Within BLYP, orthorhombic Ta₂NbSi₆ (space group C222, #21) (remark: doubtful: it includes the strain energy of another functional's geometry) is found to have a formation enthalpy of -0.11 eV per atom.

rhombohedral Ni₃In₂S₂ (space group R3̄m, #166) (+3% axial strain in the [0001] direction) was studied in DFT (PBE), where its cell volume per atom equals 16.9 Å3/atom.

Within MACE-MPA-0 (machine-learned potential), hexagonal ZrSiC₂ (space group P6₃mc, #186) is found to have an incompressibility of 147 GPa.

Sr2AlTaO6 (space group P4/mmm) (+1% biaxial strain in the (001) plane) was studied in DFT (PBE), where its cell volume per atom equals 12.6 Å3/atom.

orthorhombic Hf₃SnO₈ (space group Amm2, #38) was studied in DFT (PBE), where its cell volume per atom equals 11.5 Å3/atom.

Measurements on GaS (hexagonal (lamellar), P63/mmc) find a density of 3.86 g/cm³. hexagonal GaS (space group P6₃/mmc, #194) (relaxed from the NiAs structure type) was studied in PBE+D3(BJ), where its density equals 4.744 g/cm3, its avg. NN distance r_NN equals 2.618 Å, its a equals 3.571 Å, its c-axis length equals 6.452 Å and its shortest Ga nearest-neighbor distance equals 2.618 Å.

Within rev-vdW-DF2, trigonal Sn₃C₂Ge (space group P3m1, #156) is found to have a density of 6.228 g/cm3, an avg. NN distance r_NN of 2.278 Å, an a of 3.795 Å, a c-axis length of 19.36 Å and an average first-shell bond length around the Sn site of 2.269 Å.

orthorhombic WMo₃S₈ (space group Imm2, #44) (-0.75% axial strain in the [100] direction) was studied in PET-OMat-S+D3(BJ) (machine-learned potential), where its cell volume per atom equals 17.4 Å3/atom.

Within GFN1-xTB (tight binding), trigonal Ga₃P₂As (space group P3m1, #156) (remark: without LO-TO splitting) is found to have a top zone-centre optical mode of 328 cm^-1.

Measurements on unstrained SiO2 (P42/mnm) find an optical gap of 8.75 eV (single crystal, 290 K, optical absorption threshold). stishovite (SiO₂) (space group P4₂/mnm, #136) (+2.25% [001]/[110] shear strain) was studied in HSE06@PBE, where its computed E_g equals 7.73 eV.

When unstrained CsPbBr3 (orthorhombic, Pnma) is measured, the density is 4.87 g/cm³ (300 K). When unstrained CsPbBr3 (perovskite, Pm-3m) is measured, a = 5.874 Å (high-temperature form). Within DFT (PBEsol), cubic CsPbBr3 (space group Pm-3m) (+3% biaxial strain in the (111) plane) is found to have an a of 5.909 Å, a density of 4.682 g/cm3, an avg. NN distance r_NN of 3.180 Å, a shortest Br nearest-neighbour distance of 2.954 Å, a maximum first-shell bond length around bromine of 2.954 Å and a strain perpendicular to the (111) plane of -3.977 %.

An ultrathin sheet of Ti₂N₂FBr was studied in DFT (PBEsol), where its computed E_g equals 0.53 eV.